Simulation summary

compound, space group, case, method, remark, result, observed
intermetallic Nb₃Ru₄Cu, #139, -, MS1, doubtful: it includes the strain energy of another functional's geometry, formation enthalpy -0.28 eV atom⁻¹, -
Sr₂PtCuAs₂ (strontium platinum copper arsenide), #187, -, HSE06, -, theoretical band gap 0.00 eV, -
ordered Mg₁.₇₅Zn₀.₂₅Sn, #215, -, LDA, -, bulk elastic modulus 51 GPa, -
intermetallic AgScIrPt, #216, -, r2SCAN, -, V/N 16.4 Å^3/atom, -
HfZr₂S₆ (hafnium zirconium sulfide), #12, -, r2SCAN+D3(BJ)-ATM, -, electron effective mass m* 0.62 m0, -
LuAP (LuAlO₃), #11, -, PBEsol, -, lowest optical-branch frequency at the BZ center (negative for an imaginary mode) 125.1 cm⁻¹; ⟨ε_∞⟩ 3.426; directionally averaged long-wavelength refractive index 1.851, "LuAlO3 (Pnma): refractive index = 1.94 (298 K, Ce-activated)"
intermetallic SrLa, #187, -, PBEsol, -, Debye temperature Θ_D from the average sound velocity 143.8 K, -
intermetallic Mo₂PtRh, #123, -, r2SCAN, -, "bulk resistivity × MFP, basal plane 6.834 10⁻¹⁶ Ω m²; ρ × λ parallel to the c axis 10.81 10⁻¹⁶ Ω m²", -
ordered Mg₀.₂₅Zn₀.₂₅Cd₀.₅Te, #8, -, r2SCAN, -, V/N 33.1 Å^3/atom, -
intermetallic CdPdAu₆, #139, -, LDA, -, V/N 16.6 Å^3/atom, -
LuAlBr2Cl4, P1, -, HSE06+D3, -, highest Γ-point phonon frequency of the simulation cell 358.7 cm⁻¹; mixing energy relative to LuAlCl₆ and LuAlBr₆ in the C2 structure 2.137 meV atom⁻¹, -
CsNdS2, P63/mmc, -, SOGGA, -, maximum site-projected spin moment 2.904 μB, -
intermetallic RuTi, #166, -, LDA, -, V/N 13.8 Å^3/atom, RuTi (Pm-3m): volume = 14.47 Å³/atom (diffraction)
ordered Mg₀.₇₅Hg₀.₂₅O, #12, -, mBJ, -, theoretical band gap 2.25 eV, -
K₃PS₃, #160, -, HSE06, -, theoretical minimum direct band gap 3.876 eV, -
ordered Sn₀.₁Ge₀.₃Si₀.₆, #44, -, GFN1-xTB (tight binding), without LO-TO splitting, highest phonon wavenumber at q = 0 (without LO–TO splitting) 429 cm⁻¹, -
ScRh₃B₂ (scandium rhodium boride), #191, -, PBEsol, -, V/N 12.4 Å^3/atom, -
NaScS₂O₈, #164, -, TASK, doubtful, orientationally averaged effective hole mass (harmonic average) 4.321 m0, -
Zr8AsP3, I4mm, -, r2SCAN, -, average DOS within approximately ±0.4 eV of the Fermi level 0.548 states/eV per atom; highest Γ-point phonon frequency of the simulation cell 322.1 cm⁻¹; mixing energy relative to Zr₂As and Zr₂P in the P4/nmm structure 3.823 meV atom⁻¹, -
LaN, I-43m, -, LDA, -, theoretical minimum direct band gap 1.063 eV, -
CaFeRuGe₂ (calcium iron ruthenium germanide), #119, -, r2SCAN, -, V/N 17.4 Å^3/atom, -
Sr₂Au₂ZnSi₅ (strontium gold zinc silicide), #38, -, r2SCAN, -, bulk elastic modulus 80 GPa, -
PbHgTe₂ (lead mercury telluride), #31, at 1 GPa, PBEsol, without LO-TO splitting, highest phonon wavenumber at q = 0 (without LO–TO splitting) 127 cm⁻¹, -
ScCa2BiO6, R3, +3.38% shear strain between [0001] and [11-20], HSE06, -, theoretical minimum direct band gap 3.933 eV, -